HSE06 hybrid DFT run on α-NaVO(PO4) finished: sizes of the largest moments within atomic spheres (V) = 0.73 μB
HSE06 hybrid DFT run on AgIr3O9 (space group P21/m) finished: sizes of the largest moments within atomic spheres (Ir) = 0.81 μB, sizes of the largest moments within atomic spheres (O) = 0.45 μB, sizes of the largest moments within atomic spheres (Ag) = 0.24 μB
HSE06 hybrid DFT run on KAgNiCl6 (space group P312) finished: sizes of the largest moments within atomic spheres (Ni) = 1.69 μB, sizes of the largest moments within atomic spheres (Ag) = 0.63 μB, sizes of the largest moments within atomic spheres (Cl) = 0.23 μB
HSE06 hybrid DFT run on Rb2ZnF6 (space group Fm-3m) finished: sizes of the largest moments within atomic spheres (Zn) = 0.42 μB, sizes of the largest moments within atomic spheres (F) = 0.26 μB
HSE06 hybrid DFT run on Mn2O3Br (space group Pnma) finished: sizes of the largest moments within atomic spheres (Mn) = 3.37 μB
HSE06 hybrid DFT run on Ni3VSeS3 (space group R3m) finished: sizes of the largest moments within atomic spheres (Ni) = 0.96 μB, sizes of the largest moments within atomic spheres (V) = 0.26 μB
HSE06 hybrid DFT run on Mg2Ni(SeO3)2Cl2 (space group C2/m) finished: sizes of the largest moments within atomic spheres (Ni) = 1.70 μB
HSE06 hybrid DFT run on KFeIrO6 (space group C2) finished: sizes of the largest moments within atomic spheres (Fe) = 3.22 μB, sizes of the largest moments within atomic spheres (Ir) = 0.67 μB, sizes of the largest moments within atomic spheres (O) = 0.11 μB
HSE06 hybrid DFT run on NaFeF3 (space group Cmcm) finished: sizes of the largest moments within atomic spheres (Fe) = 3.48 μB; vs measured: NaFeF3 (Pnma): ordered moment = 4.25 μB (for Fe, at 2 K, by neutron diffraction, on a powder)
HSE06 hybrid DFT run on MnWO3 (space group R-3) finished: sizes of the largest moments within atomic spheres (Mn) = 4.11 μB, sizes of the largest moments within atomic spheres (W) = 0.89 μB
HSE06 hybrid DFT run on VWF6 (space group R-3) finished: sizes of the largest moments within atomic spheres (V) = 2.23 μB, sizes of the largest moments within atomic spheres (W) = 1.01 μB
HSE06 hybrid DFT run on Sr6FeTi3O14 (space group P4mm) finished: sizes of the largest moments within atomic spheres (Fe) = 3.51 μB
HSE06 hybrid DFT run on BaNdFe2O5 (space group Pmma) (remark: 4f moments left out) finished: sizes of the largest moments within atomic spheres (Fe) = 3.78 μB, sizes of the largest moments within atomic spheres (O) = 0.15 μB
HSE06 hybrid DFT run on Ra2VS4 (space group P21/m) finished: sizes of the largest moments within atomic spheres (V) = 0.89 μB
HSE06 hybrid DFT run on Tl2CuBrCl3 (space group Immm) finished: sizes of the largest moments within atomic spheres (Cu) = 0.66 μB
HSE06 hybrid DFT run on La2CoPdO6 (space group P21/c) finished: sizes of the largest moments within atomic spheres (Co) = 2.54 μB
HSE06 hybrid DFT run on CsPtH2F8 (space group P-1) finished: sizes of the largest moments within atomic spheres (Pt) = 0.44 μB
HSE06 hybrid DFT run on BiNiF6 (space group P312) finished: sizes of the largest moments within atomic spheres (Ni) = 1.67 μB, sizes of the largest moments within atomic spheres (Bi) = 0.14 μB
HSE06 hybrid DFT run on C14H9F3N3 (space group P-1) finished: sizes of the largest moments within atomic spheres (N) = 0.17 μB
HSE06 hybrid DFT run on C16H16CuN2O10 (space group P-1) finished: sizes of the largest moments within atomic spheres (Cu) = 0.77 μB
HSE06 hybrid DFT run on Ba3MgSn2O9 (space group P-3m1) finished: sizes of the largest moments within atomic spheres (O) = 0.33 μB
HSE06 hybrid DFT run on RbSr2IrO5 (space group Immm) finished: sizes of the largest moments within atomic spheres (Ir) = 0.86 μB, sizes of the largest moments within atomic spheres (O) = 0.24 μB
HSE06 hybrid DFT run on LiBaCeCl6 (space group P-31c) finished: sizes of the largest moments within atomic spheres (Ce) = 0.98 μB
HSE06 hybrid DFT run on Ba3CaLa2Cu6O13 (space group Cm) finished: sizes of the largest moments within atomic spheres (Cu) = 0.69 μB
HSE06 hybrid DFT run on Na4NiF6 (space group R-3c) finished: sizes of the largest moments within atomic spheres (Ni) = 1.74 μB
HSE06 hybrid DFT run on La2NiSnO6 (space group P21/c) finished: sizes of the largest moments within atomic spheres (Ni) = 1.72 μB
HSE06 hybrid DFT run on YbPa3O8 (space group Pm-3m) finished: sizes of the largest moments within atomic spheres (Yb) = 0.69 μB, sizes of the largest moments within atomic spheres (Pa) = 0.56 μB
HSE06 hybrid DFT run on BaLa8CoSi6O26 (space group P1) finished: sizes of the largest moments within atomic spheres (Co) = 2.70 μB
HSE06 hybrid DFT run on PdIrO4 (space group P2/m) finished: sizes of the largest moments within atomic spheres (Ir) = 0.52 μB, sizes of the largest moments within atomic spheres (O) = 0.14 μB
HSE06 hybrid DFT run on NiAuS2 (space group P63/mmc) finished: sizes of the largest moments within atomic spheres (Ni) = 1.13 μB
HSE06 hybrid DFT run on CsWOBr4 (space group C2) finished: sizes of the largest moments within atomic spheres (W) = 0.33 μB
HSE06 hybrid DFT run on Mg2InIrO6 (space group R3) finished: sizes of the largest moments within atomic spheres (Ir) = 0.89 μB, sizes of the largest moments within atomic spheres (O) = 0.23 μB